Simulation summary

Crystal; Symmetry; Case; Method; Remark; Volume per atom [A^3/atom]; measured
SrGeF6; R-3m; -; DFT-HSE06; -; 12.7; -
trigonal YLuN2; P-3m1, #164; +2.4% biaxial strain in the (0001) plane; DFT-r2SCAN; -; 14.6; -
W; Cccm; -; DFT (LDA); -; 15.7; W (Im-3m): volume 15.85 Å³/atom (298 K, diffraction)
trigonal Sn4S4Se3Te; P3m1, #156; -; rev-vdW-DF2; -; 25.4; -
tetragonal Pt6AgAu; P4/mmm, #123; -3% biaxial strain in the (001) plane; EAM (force field); -; 15.1; -
rhombohedral CsRb3Gd4Se8; R-3m, #166; -; HSE12; -; 32.0; -
Ag2SnS2Te; Imm2; -; DFT-r2SCAN; -; 27.3; -
bcc tin; -; -; DFT-PBEsol; -; 26.0; Sn (I41/amd): volume 27.06 Å³/atom (298 K, diffraction)
orthorhombic GaAl3P2As2; Amm2, #38; -; DFT-PBEsol; -; 21.6; -
rhombohedral MnCu2SO6; R3, #146; -; CHGNet 0.3.0 (machine-learned potential); -; 9.9; -
cubic K2CaPbI6; Fm-3m, #225; -; DFT-PBEsol; -; 46.7; -
orthorhombic SrYMg4Pt2; Amm2, #38; -2% uniaxial strain along [100]; DFT-HSE06; -; 23.0; -
monoclinic Zr6CN4O; C2, #5; -1.5% biaxial strain in the (001) plane; DFT-HSE06; -; 11.9; -
rhombohedral Mg4Rh2IrAu; R-3m, #166; -; SevenNet-0 (machine-learned potential); -; 15.7; -
orthorhombic Pt2NiZn; Pmmm, #47; spins alternating (010) planes; DFT-PBEsol; -; 13.4; -
orthorhombic Ir2Ta; Pnma, #62; -; SevenNet-0 (machine-learned potential); -; 15.7; -
tetragonal C5H5NO; P41212, #92; at 6 GPa; rVV10; -; 7.4; C5H5NO (P41212) at ambient pressure: volume 8.82 Å³/atom (295 K, diffraction)
trigonal Ti2SnPtS8; P3m1, #156; -2.4% biaxial strain in the (0001) plane; GFN1-xTB (tight binding); doubtful: it relaxed to a cell whose proportions differ from the given one's by over 8%; 16.6; -
BaOsFeO6; P312; -; DFT-r2SCAN; -; 14.3; -
CaTiCl6; R-3; -; DFT (LDA); -; 22.8; -
BaPbUCoO6; P4/nmm; -; PBEsol+U; -; 14.8; -
C8H18N2Te4; C2/m; -1.5% biaxial strain in the (100) plane; rVV10; -; 13.6; -
TiMo2S8; P-3m1; at 3 GPa; rev-vdW-DF2; -; 19.5; -
orthorhombic La3Ag2NiGa2Sn; Amm2, #38; -; DFT-r2SCAN; -; 23.2; -
Co2Pt3Cu2; R3m; -; EAM (force field); -; 13.0; -
tetragonal CoPd4Ni2Fe; P4mm, #99; -; DFT-PBEsol; -; 12.8; -
trigonal VNb3C2N2; P3m1, #156; -; vdW-DF3-opt2; -; 10.6; -
monoclinic CoPt2Ni6; C2/m, #12; -; DFT-PBEsol; -; 11.5; -
rhombohedral MoCo3Si4; R3, #146; -; BLYP; -; 12.9; -
orthorhombic Mo3C; Pnma, #62; -; DFT-HSE06; -; 12.6; -
wurtzite indium(III) antimonide; P63mc, #186; at 1 GPa; DFT-r2SCAN; -; 34.5; InSb (F-43m) at ambient pressure: volume 34.12 Å³/atom (diffraction)
tetragonal Co9ZnGa2; P4/mmm, #123; at 8 GPa; PET-OMat-S (machine-learned potential); -; 11.1; -